DFT results

Within HSE06 hybrid DFT, MgZnGeO4 (P4122) is found to have a computed Eg^dir of 4.17 eV and a computed SOC-corrected band gap of 4.16 eV.
Within HSE06 hybrid DFT, Mg2CuRb3Cl9 (No. 12) is found to have a computed Eg^dir of 2.33 eV.
C18H8B2N4S4 (No. 2) was studied in HSE06 hybrid DFT, where its computed Eg^dir equals 1.75 eV and its computed SOC-corrected band gap equals 1.60 eV.
Within HSE06 hybrid DFT, Mo2CeLaO8 (No. 82) is found to have a computed Eg^dir of 1.75 eV.
CoZnO3 (No. 15) was studied in HSE06 hybrid DFT, where its computed Eg^dir equals 1.92 eV.
Within HSE06 hybrid DFT, T1-phase NbNaO3 is found to have a computed Eg^dir of 3.15 eV and a computed SOC-corrected band gap of 3.12 eV. Experimentally, NbNaO3 (Pbcm) has a smallest direct gap of 4.45 eV (295 K, spectroscopic ellipsometry) and an optical gap of 3.5 eV (at an unstated temperature, by electron energy-loss spectroscopy, on a polycrystal).
Within HSE06 hybrid DFT, CuSrK2Cl5 (No. 36) is found to have a computed Eg^dir of 4.05 eV and a computed SOC-corrected band gap of 4.01 eV.
Cs3V2Cl9 (P63/mmc) was studied in r2SCAN+U+rVV10, where its computed Eg^dir equals 1.52 eV.
Ca2AsP (P-6m2) was studied in HSE06 hybrid DFT, where its computed Eg^dir equals 0.58 eV, its computed SOC-corrected band gap equals 0.52 eV and its computed smallest same-k valence-to-conduction gap with SOC equals 0.52 eV.
Ti2Ac2O5S2 (No. 139) was studied in HSE06 hybrid DFT, where its computed Eg^dir equals 2.01 eV, its computed SOC-corrected band gap equals 1.81 eV and its computed smallest same-k valence-to-conduction gap with SOC equals 1.81 eV.
Within HSE06 hybrid DFT, PaBaTl2Se4 (No. 10) is found to have a computed Eg^dir of 1.84 eV.
BaYSe2F (P4/mmm) was studied in HSE06 hybrid DFT, where its computed Eg^dir equals 2.66 eV and its computed SOC-corrected band gap equals 2.36 eV.
CsNiI3 (P63/mmc) was studied in HSE06 hybrid DFT, where its computed Eg^dir equals 2.59 eV and its computed SOC-corrected band gap equals 2.47 eV. In the lab, it shows an optical gap of 1.47 eV (powder, diffuse reflectance).
Sn4GeTe4Se (R3m) was studied in r2SCAN+rVV10, where its computed Eg^dir equals 0.34 eV and its computed SOC-corrected band gap equals 0.09 eV.
Within HSE06 hybrid DFT, KNaZnP2O7 (P21/c) is found to have a computed Eg^dir of 6.38 eV and a computed SOC-corrected band gap of 6.25 eV.
Within HSE06 hybrid DFT, FrTlI2 (R-3m) is found to have a computed Eg^dir of 3.86 eV, a computed SOC-corrected band gap of 3.34 eV and a computed smallest same-k valence-to-conduction gap with SOC of 3.46 eV.